| Formula | Symmetry | System | Theory | Remark | Result | expt. |
|---|---|---|---|---|---|---|
| LuYMg6 | P4/mmm | - | DFT (r2SCAN) | doubtful | N(E) within ~0.2 eV of EF 0.796 states/eV per atom | - |
| Ag2Sb2MnS6 | No. 12 | - | hybrid DFT (HSE06) | - | calculated Eg 0.00 eV | - |
| PbSnO3 | R-3 | +1.5% uniaxial strain along [1-100] | DFT (PBEsol) | - | volume 16.4 Å^3/atom | unstrained PbSnO3 (Fd-3m): volume = 15.39 Å³/atom (diffraction) |
| TiGeO4 | I-4 | - | hybrid DFT (HSE06) | - | photon energy at which the absorption coefficient reaches 10 μm⁻¹ 6.432 eV; reflectivity at 589 nm 4.751 %; index of refraction at 589 nm 1.557; extinction coefficient at 589 nm 0.000; index of refraction at 193 nm 2.274; extinction coefficient at 193 nm 0.123 | - |
| Ta-Co-Al compound TaCo4Al5 | No. 123 | - | HISS | - | volume 12.0 Å^3/atom | - |
| hexagonal NbSi2 | - | +3% biaxial strain in the (10-10) plane | DFT (r2SCAN) | - | lattice constant c 6.773 Å; ρ 5.406 g/cm3; mean nearest-neighbour (NN) spacing 2.635 Å; shortest Nb–X distance (X in the first shell) 2.666 Å; distance from niobium to the furthest atom in its first coordination sphere 2.891 Å; ε⊥ (normal to the (10-10) plane) -1.042 % | unstrained NbSi2 (C40, P6222): density = 5.72 g/cm³ (X-ray density); unstrained NbSi2 (CrSi2 type (C40), P6222): a = 4.785, c = 6.576 Å (X-ray diffraction) |
| quartz-type GeO2 | - | -3% uniaxial strain along [0001] | DD-r2SCANH | - | calculated Eg 7.44 eV | unstrained GeO2 (hexagonal, quartz type, P3121): band gap = 6.6 eV |
| Nb6AlGa | Amm2 | - | DFT (PBEsol) | - | volume 16.9 Å^3/atom | - |
| Mg5Zr4 | I4/mmm | - | DFT (r2SCAN) | - | formation energy from the elements 0.01 eV atom⁻¹ | - |
| calcium nickel nitride CaNiN | No. 123 | - | DFT (PBEsol) | - | volume 14.5 Å^3/atom | CaNiN (P42/mmc): volume = 14.98 Å³/atom (diffraction) |
| Ru-Co-Rh compound Ru3Co2Rh3 | No. 25 | +1.5% shear strain between [010] and [001] | DFT (r2SCAN) | - | mean nearest-neighbour (NN) spacing 2.591 Å; shortest Co–X distance (X in the first shell) 2.573 Å; distance from cobalt to the furthest atom in its first coordination sphere 2.699 Å | - |
| FeB-type HfSi | No. 62 | - | MACE-MPA-0 (machine-learned potential) | - | bulk modulus K 160 GPa | - |
| tin bromide SnBr2 | No. 164 | - | r2SCAN+rVV10 | - | calculated Eg 2.10 eV | SnBr2 (Pnma): band gap = 3.4 eV |
| Ta-Rh-Co compound TaRh2Co | No. 40 | - | PET-OMat-S (machine-learned potential) | - | Voigt–Reuss–Hill shear modulus 109.0 GPa; modulus of elasticity (Hill average) 282.1 GPa; Voigt-Reuss-Hill Poisson ratio ν_VRH 0.293; longitudinal wave velocity of the polycrystalline aggregate 5.304 km s⁻¹; transverse acoustic velocity vT in polycrystalline form 2.868 km s⁻¹; ΘD (elastic) 395.8 K | - |
| Ga4SiC4 | No. 186 | - | DFT (PBEsol) | - | volume 11.8 Å^3/atom | - |
| Sc4C2SbAs | No. 187 | - | TPSS | doubtful: it includes the strain energy of another functional's geometry | formation energy from the elements -0.93 eV atom⁻¹ | - |